Computed values

Formula & Symmetry & System & lab value & Theory & Remark & Result \\
\hline
AlScN₂ & Pna2₁ & (100) biaxial strain, ε = -0.75% & - & GGA-PBEsol & - & energy relative to the unstrained cell 0.602 meV/atom; mean in-plane stress, positive in tension -1.076 GPa \\
InB2N3 & P3m1 & - & - & PW91 & - & volume 9.0 Å³ per atom \\
AgNi & R3̄m & - & - & EAM (force field) & - & bulk modulus 127 GPa \\
wurtzite AlN & P63mc & +2.4% uniaxial strain along [11-20] & unstrained AlN (wurtzite, P63mc): band gap 6.1 eV (0 K) & GW (G0W0 from LDA) & - & computed smallest direct gap 5.647 eV \\
CdZnS2 & P-4m2 & - & - & GGA-PBE & - & lowest optical phonon at the zone centre (negative if imaginary) 69.87 cm⁻¹; mean electronic relative permittivity 6.122; long-wavelength refractive index (mean over directions) 2.474 \\
SiO₂ & C2 & - & SiO2 (P3221): volume 12.56 Å³/atom (diffraction) & non-SCC DFTB (tight binding) & - & volume 16.2 Å³ per atom \\
BaCu₂GeO₄ & P3̄m1 & - & - & MACE-MPA-0 (machine-learned potential) & - & lowest optical phonon at the zone centre (negative if imaginary) -197.1 cm⁻¹ \\
Ga3AlAs4 & P3m1 & +3.6% uniaxial strain along [0001], other dimensions held & - & GFN1-xTB (tight binding) & - & lowest optical phonon at the zone centre (negative if imaginary) 41.39 cm⁻¹ \\
WS₃ & P4/ncc & under 1.5 GPa pressure & - & GFN1-xTB (tight binding) & doubtful: it relaxed to a cell whose proportions differ from the given one's by over 8% & volume 21.3 Å³ per atom \\
MoWO₆ & P2₁/m & 0% unlike-species pairs, P21/m ordering & - & rev-vdW-DF2 & - & lattice constant a 3.840 Å; lattice constant b 3.738 Å; lattice constant c 14.21 Å; density 6.122 g/cm³; mean distance to the nearest neighbour 1.788 Å; β of the conventional cell 91.66 ° \\
Ru₂AgCo & P6/mmm & - & - & r²SCAN & doubtful & volume 17.1 Å³ per atom \\
Ga₃Sn₅ & R3̄m & - & - & DFT-LDA & - & volume 23.3 Å³ per atom \\